compound, symmetry, system, functional, remark, result, experiment
TiVGe2Si2, C2, "(100) surface, 8.3 Å film", DFT-LDA, -, WF 4.5 eV, -
ε-Ti2N, P42/mnm, "(100) surface, 14.9 Å film", GGA-PBE, -, density of states N(E) averaged over approximately E_F ± 0.2 eV 0.826 states/eV per atom, -
ordered Mg0.5Zn0.5O, -, "(110)-oriented film, ~8 Å thick ({100} of the parent cubic lattice), outermost Zn replaced by Hg", GGA-PBEsol, -, mean nearest-neighbour distance 2.088 Å; thickness d from the bottommost to the topmost atom 7.896 Å; nearest-neighbor distance between a substituted site and the rest of the film 2.173 Å, -
(10-10) ordered Mg0.5Cd0.5Se surface, #186, 7.5 Å thick layer, GGA-PBE, -, valence band maximum below the vacuum level 5.8 eV, -
MgZnCd8Se10, Pm, -, PET-OMAD-S (machine-learned potential), -, polycrystalline shear modulus in the Voigt-Reuss-Hill approximation 15.14 GPa; polycrystalline Young's modulus (Hill) 41.36 GPa; Γ-point frequency of the computational cell's topmost phonon branch 283.8 cm⁻¹; alloy formation enthalpy from the Cm parent compounds MgCd4Se5 and ZnCd4Se5 -0.407 meV per atom; Poisson's ratio (Voigt–Reuss–Hill average) 0.366; longitudinal sound velocity v_l (polycrystalline) 3.643 km s⁻¹, -
(11-20) MnZn4Se5 surface, #160, 8.2 Å thick layer, GGA-PBE, -, valence band maximum below the vacuum level 5.1 eV, -
(11-20) CdSnP2 surface, #156, 6.2 Å thick layer, WC, -, CBM depth below vacuum 5.1 eV, "CdSnP2 (chalcopyrite, I-42d): electron affinity 4.41 eV"
(110) LiAg2Ga surface, #225, 8.8 Å thick layer, PET-MAD-S 1.6 (machine-learned potential), -, surface formation energy 0.8 J/m^2, -
(110) Na2CdPb surface, #216, 5.3 Å thick layer, DFT-LDA, doubtful, density of states N(E) averaged over approximately E_F ± 0.2 eV 0.153 states/eV per atom, -
LiPd2Tl, #139, "In substituting for Tl, 1-in-8 replacement", GGA-PBE, -, energy of substitution -0.8 eV, -
NaBiCl4, #12, "free-standing 2D crystal, 1 layer thick", PET-OMAD-S+D3(BJ) (machine-learned potential), -, enthalpy of formation -1.3 eV per atom, -
(11-20) MgZn2O3 surface, #156, 6.5 Å thick layer, PBE+D3(BJ), doubtful: it includes the strain energy of another functional's geometry, surface formation energy 1.4 J/m^2, -
Sn3Ge2SiN8, #6, "C substituting for N (site 8 of 8), 12.5% C doping", GGA-PBEsol, -, net μ_spin per cell 1 Bohr magnetons; maximum atom-resolved spin moment 0.350 Bohr magnetons, -
Ge2Sb4SeTe7, #8, "free-standing 2D crystal, 2L", r²SCAN+rVV10, doubtful, CBM depth below vacuum 4.2 eV, -
HfZrSi4, F222, -, WC, -, calculated band gap 0.0 eV, -
(11-20) Si2CGe surface, #160, 5.1 Å thick layer, GGA-PBEsol, -, density of states N(E) averaged over approximately E_F ± 0.2 eV 0.328 states/eV per atom, -
(11-20) InGaNSb surface, #160, 7.8 Å thick layer, GGA-PBEsol, -, surface formation energy 0.3 J/m^2, -
LaSbTe, #129, -, PET-OMat-S (machine-learned potential), -, enthalpy of formation -1.3 eV per atom, -
(110) ordered Sn0.5Si0.5O2 surface, #20, 15.3 Å thick layer, RPBE, -, valence band maximum below the vacuum level 8.1 eV, -
TiCrV2O8, #12, -, GGA-PBE, doubtful, density of states N(E) averaged over approximately E_F ± 0.4 eV 0.359 states/eV per atom; spin polarization near the Fermi level 44.78 %, -
Cd4HgTe5, Imm2, -, r²SCAN, -, enthalpy of formation -0.5 eV per atom, -
brucite MgH2O2, -, "free-standing 2D crystal, 5L", PBE+D3(BJ), -, calculated smallest direct gap 3.433 eV, -
GaAl5P6, C222, "neutral P interstitial, 24-atom cell", PW91, doubtful, net μ_spin per cell 0.404 Bohr magnetons; maximum atom-resolved spin moment 0.050 Bohr magnetons, -
MoSSe, #156, "neutral S vacancy (site 2 of 4), periodic cell with 36 atoms", PBE+rVV10L, -, calculated E_gap (HOMO-LUMO) 0.121 eV, -
Sb2Se2Te, R3m, "sheet, 1 layer", DFT-LDA, -, energy of cleavage 0.4 J/m^2, -
(010) Ta2O5 surface, #59, 13.0 Å thick layer, SevenNet-0 (machine-learned potential), -, surface formation energy 0.6 J/m^2, -
(100) ordered Ga0.5Al0.5N surface, #31, 6.3 Å thick layer, PET-OMAD-S (machine-learned potential), -, surface formation energy 2.1 J/m^2, -
La2TiMoN4, P-6m2, "C substituting for N (next to 3 La, 1 N and 3 Ti), 1 in 16", AM05, doubtful: it includes the strain energy of another functional's geometry, energy of substitution 2.8 eV, -
(100) T′-La2CuO4 surface, #139, 10.0 Å thick layer, GGA-PBE, -, WF 4.2 eV, -
GeBiSb3Te7, #156, "neutral Te vacancy (site 1 of 7), relative to the pure elements, supercell of 36 atoms", rev-vdW-DF2, -, E_f 1.6 eV, -
rock-salt LuSe, Fm-3m, "(110) surface, 7.8 Å film", GGA-PBEsol, -, surface formation energy 1.0 J/m^2, -
In2AsSb, P3m1, -, HSE, -, calculated band gap 0.0 eV, "InAs0.50Sb0.50 (alloy, zinc blende, F-43m): band gap 0.11 eV (film, 5 K, magneto-infrared transmission)"